Calculated properties

KGaV2O7 (P21/c) by r2SCAN+U → BTE-calculated LTC along the a axis at 300 K using r2SCAN+U 2.61 W/(m K), lattice contribution to the thermal conductivity along b at 300 K (Peierls–Boltzmann equation, r2SCAN with a Hubbard U correction) 2.26 W/(m K), c-axis lattice thermal conductivity at 300 K from the Boltzmann transport equation with r2SCAN+U 2.77 W/(m K), phonon thermal conductivity κph in the direction where it is highest, from the Boltzmann equation with r2SCAN+U at 300 K 2.90 W/(m K), r2SCAN+U BTE phonon MFP at 50% thermal conductivity accumulation at 300 K 23.6 nm, average lattice thermal conductivity of the isotopically pure crystal at 300 K (BTE, r2SCAN+U) 2.58 W/(m K)
Rh2Ir (Immm) by r²SCAN → bulk elastic modulus 316 GPa
ReOsGaGe2 (I4mm) by Meep, on r2SCAN+rVV10 → image contrast of the mask's dense lines 95.4 %, mask-induced best-focus difference between two pitches 4.8 nm
YTiSbO6 (P312) by r²SCAN → E_form -2.84 eV atom⁻¹
AcTaO4 (P21/c) by r²SCAN → E_form -3.44 eV atom⁻¹
Pt3In2Sb (P212121) by r2SCAN+rVV10 → ρ 13.54 g cm⁻³, formation energy with respect to competing phases 183 meV/atom, cohesive energy (E_coh) 4.77 eV atom⁻¹, total DOS at the Fermi energy 0.34 per eV per atom
CuGe2P3 (Imm2) by r2SCAN+rVV10 → V/N 18.9 Å3/atom
Ag3Au3Nb2Te8 (R3m), temperature: 300 by derived from AMSET without the carriers' screening of phonons (r2SCAN's bands fitted to HSE06's, with spin-orbit coupling), and from the phonons' Boltzmann equation (r2SCAN+rVV10) → peak p-type ZT at 300 K with the calculated lattice thermal conductivity 0.21
Ta4ReSi3 (I4/mcm) by r²SCAN → bulk elastic modulus 246 GPa
pyrite-type lead dioxide (Pa-3) by HSE06 with spin-orbit coupling → signed inversion gap at the HSE06 level (positive if normal, negative if inverted) -0.09 eV, HSE06+SOC band gap 0.00 eV
MgNiO2 (R-3m), temperature: 300 by Boltzmann equation in r2SCAN → mean ratio of phonon line width to phonon frequency at 300 K (DFT-BTE, r2SCAN) 1.10 %, fraction of the phonon thermal conductivity carried by interband tunneling at 300 K (r2SCAN BTE) 1.00 %
K2SiS4 (C2/c) by r²SCAN → ρ 2.00 g cm⁻³, formation energy with respect to competing phases 23 meV/atom, cohesive energy (E_coh) 3.69 eV atom⁻¹
Cu5GaTe4 (I-42m), (110) face by r2SCAN+rVV10 (remark: perhaps lowered by a distortion) → surface energy σ 0.30 J m-2
AlSnF5 (P212121) by TASK → calculated bandgap 6.67 eV
K12Pr10Se3S20 (P2) by r2SCAN+rVV10 → V/N 28.2 Å3/atom
Ba2SrO3 (Immm), (010) face by r²SCAN → surface energy σ 0.46 J m-2
magnesium antimonide (Mg3Sb2) (I41/acd) by r²SCAN → bulk elastic modulus 41 GPa [measured: Mg3Sb2 (trigonal CaAl2Si2-type, P-3m1): bulk modulus = 38 GPa (300 K, equation of state fit to powder XRD)]
Tl2Ta3NbO11 (C2/c) by r²SCAN → V/N 12.7 Å3/atom
Na2MgBi2 (P4/nmm) by r2SCAN+rVV10 → b-axis plasma frequency 5.28 eV, c-axis plasma frequency 0.34 eV, intraband plasma frequency maximised over crystal directions 5.28 eV
Cr3CN2 (P-62m) by r²SCAN → V/N 8.0 Å3/atom
FeIrSb5Te (C2/m) by r²SCAN → shear modulus G 67 GPa, Young's modulus 164 GPa
Ho2Ni3Si5 (Ibam) by r²SCAN → E_form -0.82 eV atom⁻¹
Hf3O2 (R-3c) by r²SCAN → bulk elastic modulus 201 GPa
LaYTi2O5S2 (P4/nmm) by r²SCAN → clamped-ion dielectric permittivity ε(∞) 6.19, lowest optical phonon frequency at Γ 38 1/cm, highest zone-centre phonon wavenumber with the longitudinal-optical (LO) correction 1026 1/cm